DFT results

Compound  Space group  Case  Theory  Result  lab value
Cs2NaCrF6  Fm-3m  -  GGA-PBE  shear modulus (Hill average) 17.24 GPa; Young's modulus (Hill average) 44.63 GPa; elastic constant C11 50.75 GPa; elastic constant C12 28.90 GPa; elastic constant C44 23.40 GPa; largest spin moment on one atom 2.809 μB  -
Ni2OSe  R-3m, No. 166  -  SevenNet-l3i5 (machine-learned potential)  shear modulus (Hill average) 47.43 GPa; Young's modulus (Hill average) 129.3 GPa; elastic constant C11 204.3 GPa; elastic constant C12 119.1 GPa; elastic constant C13 136.4 GPa; elastic constant C33 225.2 GPa  -
rock-salt ScN  -  at the lattice parameters of HfN  AM05  bulk modulus 205 GPa  ScN (Fm-3m): bulk modulus = 221 GPa (powder, synchrotron XRD in a diamond anvil cell to 53.9 GPa)
Nb2Ru4CuAl3  Amm2  -0.8% biaxial strain in the (010) plane  PET-MAD-S 1.6 (machine-learned potential)  volume 14.2 Å³ per atom  -
LaLuSc2O6  Pm  on the lattice of LaLuY2O6  r²SCAN  calculated band gap 3.40 eV  -
NbVC2  P-6m2, No. 187  -1.5% equibiaxial strain in (0001)  GGA-PBE  lattice constant a 2.919 Å; lattice constant c 5.560 Å; density 6.795 g/cm³; mean distance to the nearest neighbour 2.158 Å; shortest distance from V to its first shell of neighbours 2.130 Å; longest distance from V to its first shell of neighbours 2.130 Å  -
ThO2  Fm-3m, No. 225  -  r²SCAN  lowest optical phonon at the zone centre (negative if imaginary) 269.6 cm⁻¹; mean electronic relative permittivity 4.509; long-wavelength refractive index (mean over directions) 2.123; birefringence (extraordinary less ordinary index) 0.000  electronic permittivity = 4.7 (295 K, infrared ellipsometry), refractive index = 2.2 (visible spectrum)
V2ZnCdO7  C2, No. 5  +2.25% equibiaxial strain in (001)  DFT-LDA  calculated band gap 2.31 eV  -